{"compound": "lithium beryllium phosphide (LiBeP)", "space_group": "P4/nmm", "method": "PBE", "remark": "without LO-TO splitting", "top zone-centre optical mode [cm⁻¹]": 619}
{"compound": "ordered Mg0.5Zn0.5O", "space_group": "P-3m1", "system": "[11-20] axis strained uniaxially by -2.4%", "method": "r2SCAN", "lattice constant a [Å]": 2.995, "unit-cell edge length c [Å]": 14.75, "crystal density [g/cm^3]": 5.376, "average nearest-neighbour interatomic distance [Å]": 2.092, "shortest center-to-vertex distance in the Mg coordination polyhedron [Å]": 2.076, "first-shell Mg bond distance (max.) [Å]": 2.133}
{"compound": "rhombohedral lithium metaniobate", "space_group": "R3c", "system": "-3% [1-100] uniaxial strain, lateral dimensions fixed", "method": "AM05", "direction-averaged hole mass mh (harmonic mean) [mₑ]": 1.826}
{"compound": "potassium zinc phosphide (K4ZnP2)", "space_group": "R-3m", "system": "under +4.5% shear between [0001] and [1-100]", "method": "PBEsol", "computed band gap [eV]": 0.94}
{"compound": "CaMnF4", "space_group": "I4/mcm", "method": "CHGNet 0.3.0 (machine-learned potential)", "atomic volume [Å³ per atom]": 13.6}
{"compound": "Pb2ScSbO6", "space_group": "P4/mmm", "system": "[110] axis strained uniaxially by -1%", "method": "MACE-MPA-0 (machine-learned potential)", "atomic volume [Å³ per atom]": 13.8}
{"compound": "InCuAsCl", "space_group": "I2_12_12_1", "method": "PET-OMat-S (machine-learned potential)", "atomic volume [Å³ per atom]": 25.7}
{"compound": "yttrium indium aluminum nitride (YInAlN3)", "space_group": "P4mm", "method": "HSE03", "remark": "doubtful: the step to a band edge, which was taken from another method's bands, may not hold here", "computed band gap [eV]": 0.77}
{"compound": "Pd-Ag-Co-In compound Pd3AgCoIn", "space_group": "P3m1", "method": "LDA (VWN)", "density of states within about 0.2 eV of the Fermi energy [states/eV per atom]": 1.270, "electron spin polarization in an energy window around EF [%]": -72.18, "highest spin moment of any atom [μ_B]": 1.879}
{"compound": "Ti3GeO8", "space_group": "P2", "method": "LAK", "computed band gap [eV]": 2.59}
{"compound": "tungsten niobium carbide (WNbC2)", "space_group": "Pmm2", "system": "using the WVC2 cell parameters", "method": "PBEsol", "average nearest-neighbour interatomic distance [Å]": 2.129, "average of the 6 shortest interatomic distances from the Nb site [Å]": 2.168}
{"compound": "CaZnPt3O8", "space_group": "R3m", "method": "PBE0@PBE", "computed band gap [eV]": 3.86}
{"compound": "indium gallium arsenide (InGa5As6)", "space_group": "R3", "method": "SevenNet-0 (machine-learned potential)", "bulk modulus B0 [GPa]": 54}
{"compound": "mercury(II) telluride", "space_group": "F-43m", "system": "using the CdTe cell parameters", "method": "PBE", "remark": "doubtful", "polycrystalline P-wave velocity [km/s]": 2.678, "polycrystalline transverse sound velocity [km/s]": 1.291, "θD from elastic constants [K]": 130.5, "observed": "unstrained HgTe (F-43m): longitudinal speed of sound 2.76 km/s (298 K), Debye temperature 141.5 K"}
{"compound": "VMnZn6", "space_group": "P4/mmm", "system": "-1.6% biaxial strain in the (001) plane", "method": "AM05", "remark": "doubtful", "density of states within about 0.2 eV of the Fermi energy [states/eV per atom]": 0.420, "electron spin polarization in an energy window around EF [%]": 1.56, "highest spin moment of any atom [μ_B]": 2.390}
{"compound": "lead zirconium tin oxide (Pb2ZrSnO6)", "space_group": "P4/mmm", "method": "HSE06@PBE", "computed band gap [eV]": 3.57}
{"compound": "ordered GeS0.5Te0.5", "space_group": "Cm", "method": "PBE0@PBE", "computed band gap [eV]": 1.19}
{"compound": "iron palladium", "space_group": "R-3m", "method": "PBEsol", "atomic volume [Å³ per atom]": 13.3}
{"compound": "Cd8SSeTe6", "space_group": "Pmm2", "method": "PET-OMAD-S (machine-learned potential)", "remark": "without LO-TO splitting", "top zone-centre optical mode [cm⁻¹]": 259}
{"compound": "Ta3Si5", "space_group": "P4/mmm", "method": "PBE", "computed band gap [eV]": 0.00}
{"compound": "lanthanum lead hafnium oxide (La2PbHfO6)", "space_group": "R-3", "method": "PET-OMat-S (machine-learned potential)", "atomic volume [Å³ per atom]": 16.6}
{"compound": "gallium aluminum oxide (GaAlO3)", "space_group": "Cm", "system": "[001] axis strained uniaxially by -0.8%", "method": "HSEsol", "computed direct band gap [eV]": 5.093, "observed": "GaAlO3 (alloy, R-3c): band gap 6.45 eV (film, XPS energy-loss onset)"}
{"compound": "calcium lanthanum gold silicide (CaLaAuSi3)", "space_group": "Amm2", "system": "(001) in-plane biaxial strain of -2.25%", "method": "LDA", "computed band gap [eV]": 0.00}
{"compound": "wurtzite ZnO", "space_group": "P63mc", "method": "PBE+SOC", "remark": "without LO-TO splitting", "top zone-centre optical mode [cm⁻¹]": 524, "observed": "highest zone-centre phonon 552 cm⁻¹ (the silent B1 mode, at 10 K, by inelastic neutron scattering, on a single crystal)"}